Simulation summary

Compound & Space group & System & Theory & Remark & Result & measured \\
\hline
PdSn$_{4}$ & No. 68 & +3% [100] uniaxial strain & DFT-r2SCAN & - & average volume per atom 24.4 Å³ per atom & unstrained PdSn4 (Ccce): volume = 23.55 Å³/atom (diffraction) \\
Ag$_{5}$FCl$_{4}$ & No. 139 & - & SevenNet-l3i5+D3(BJ) (machine-learned potential) & - & average volume per atom 21.4 Å³ per atom & - \\
AgCuCoSn & Pmmm & - & PBEsol+SOC & - & computed band gap 0.00 eV & - \\
Ba2LaRuO6 & R-3 & +1.6% uniaxial strain along [1-100] & r²SCAN0 & doubtful: the cells may differ in a second way, such as a distortion that only some of them made, so their differences needn't come from the stated change & computed band gap 3.52 eV & - \\
RbO$_{4}$Cl & No. 137 & - & MACE-MPA-0 (machine-learned potential) & - & average volume per atom 18.8 Å³ per atom & RbO4Cl (Pnma): volume = 16.82 Å³/atom (diffraction) \\
Sr3Ca3SeTeS4 & C2 & - & DFT-HSE06 & - & formation energy per atom -2.18 eV atom⁻¹ & - \\
CsAuSe$_{2}$ & No. 127 & at a pressure of 2 GPa & evGW0@r²SCAN & - & computed minimum direct band gap 2.640 eV & - \\
Sc$_{5}$Sb$_{4}$Se & No. 87 & with the lattice vectors of Sc$_{5}$Sb$_{4}$Te & PET-OMat-S (machine-learned potential) & - & bulk modulus 57 GPa & - \\
Pt7Pb & Fm-3m & -2% biaxial strain in the (110) plane & DFT-r2SCAN & doubtful: the average over energy may be far from the value at the Fermi level itself, and can even change the other way & electronic DOS in a window of about ±0.2 eV centered on the Fermi energy 1.016 states/eV per atom & - \\
YRuZn$_{4}$ & No. 216 & - & DFT-HSE06 & - & computed band gap 0.00 eV & - \\
V$_{6}$WCr & No. 123 & - & DFT-PBEsol & - & electronic DOS in a window of about ±0.2 eV centered on the Fermi energy 1.405 states/eV per atom & - \\
CdZn2Se3 & P3m1 & - & Stillinger-Weber (force field) & - & bulk modulus 62 GPa & - \\
CuZr & Cm & - & revTPSS & - & electronic DOS in a window of about ±0.2 eV centered on the Fermi energy 0.971 states/eV per atom & - \\
SrCaS$_{2}$O$_{8}$ & No. 148 & - & SevenNet-l3i5 (machine-learned potential) & - & average volume per atom 13.4 Å³ per atom & - \\
CaBiO$_{3}$ & No. 148 & - & DFT-HSE06 & - & computed band gap 1.63 eV & - \\
C$_{16}$H$_{8}$N$_{2}$ & No. 2 & at a pressure of 0.5 GPa & non-SCC DFTB+LJ (tight binding) & - & computed band gap 2.14 eV & - \\
Cu$_{4}$ZnCdGe$_{2}$S$_{2}$Se$_{6}$ & No. 8 & at a pressure of 3 GPa & EV93 & - & computed minimum direct band gap 0.484 eV & - \\
V$_{3}$Fe$_{2}$ & No. 123 & - & DFT-r2SCAN & doubtful: it includes the strain energy of another functional's geometry & formation energy per atom -0.02 eV atom⁻¹ & - \\
wolframite-type FeVO$_{4}$ & - & - & BLYP & - & largest on-site spin moment 3.862 Bohr magnetons & FeVO4 (P-1): ordered moment = 4.51 μB (for Fe, the largest of three sites, along the ellipse's major axis, at 2 K, by neutron diffraction) \\
Si$_{2}$H$_{2}$Cl$_{4}$ & No. 14 & - & HSE06+D3 & - & computed band gap 5.86 eV & - \\
MnTiBr$_{6}$ & No. 148 & - & SCAN & - & largest on-site spin moment 4.465 Bohr magnetons & - \\
Na2MgHgF6 & R3 & - & GW (G0W0@PBEsol) & - & computed band gap 5.39 eV & - \\
Ta$_{4}$BC & No. 127 & - & DFT-r2SCAN & - & formation energy per atom -0.40 eV atom⁻¹ & - \\
La$_{2}$Dy$_{2}$Ge$_{2}$O & No. 139 & - & SevenNet-0 (machine-learned potential) & - & bulk modulus 77 GPa & - \\
Bi$_{4}$Se$_{3}$Te$_{3}$ & No. 160 & uniaxial [11-20] strain of +2.4%, laterally clamped & DFT (LDA) & - & computed minimum direct band gap 0.241 eV & - \\
Ag2CdGeSe3Te & Cm & +0.5% uniaxial strain along [100] & DFT-PBEsol & - & strain energy per atom 0.073 meV per atom; uniaxial stress σ (positive in tension) 0.222 GPa & - \\
PdAu$_{2}$In$_{6}$ & No. 12 & ordered variant in C2/m & EV93 & - & electronic DOS in a window of about ±0.4 eV centered on the Fermi energy 0.348 states/eV per atom & - \\
RuNi$_{2}$Al$_{3}$ & No. 164 & under biaxial strain of +1.5% in the (11-20) plane & MACE-MPA-0 (machine-learned potential) & - & average volume per atom 12.9 Å³ per atom & - \\
Ra$_{2}$LaOsO$_{6}$ & No. 225 & - & MS1 & - & strong-absorption onset (α = 10 μm⁻¹) 3.085 eV; 589 nm reflectivity 17.93 %; n(589 nm) 2.469; absorption index k at 589 nm 0.004; n(193 nm) 2.889; absorption index k at 193 nm 1.005 & - \\
Ta$_{3}$VCo$_{2}$ & No. 42 & uniaxial [001] strain of +1.5%, laterally clamped & MACE-MPA-0 (machine-learned potential) & - & strain energy per atom 3.577 meV per atom; uniaxial stress σ (positive in tension) 4.953 GPa & - \\
C14 Laves phase TiCr$_{2}$ & - & under biaxial strain of -0.75% in the (10-10) plane & DFT-r2SCAN & - & c-axis length 7.726 Å; D$_{calc}$ 6.399 g/cm³; mean nearest-neighbour (NN) spacing 2.506 Å; minimum first-shell coordination distance d$_{min}$ of Ti 2.760 Å; longest Ti bond length in the first coordination shell 2.970 Å; out-of-plane strain ε$_{⊥}$ for the (10-10) orientation 0.693 % & unstrained TiCr2 (hexagonal, high-temperature form, P63/mmc): a = 4.9, c = 7.927 Å \\
B$_{7}$P$_{2}$AsSb$_{4}$ & No. 160 & - & DFT (LDA) & doubtful: it includes the strain energy of another functional's geometry & formation energy per atom 0.19 eV atom⁻¹ & - \\